When Mg$_{3}$GaO (space group Pm-3m) is calculated with WC (remark: without LO-TO splitting), the maximum zone-center phonon frequency (no LO-TO splitting) is 390 cm-1.
We ran DFT-PBEsol on Li$_{7}$O$_{2}$Cl$_{3}$ (space group I4/mmm) (remark: without LO-TO splitting) and found that its maximum zone-center phonon frequency (no LO-TO splitting) is 599 cm-1.
We ran DFT (r2SCAN) on ZrCoZn (space group Cmcm) (uniaxially strained by -1.6% along [001]) (remark: without LO-TO splitting) and found that its maximum zone-center phonon frequency (no LO-TO splitting) is 262 cm-1.
When alumina (Al$_{2}$O$_{3}$) (space group P6$_{3}$/mmc) is calculated with DFT-PBEsol (remark: without LO-TO splitting), the maximum zone-center phonon frequency (no LO-TO splitting) is 841 cm-1. Experimentally, Al2O3 (corundum, R-3c) has a highest zone-centre phonon of 751 cm⁻¹ (ceramic, Raman backscattering).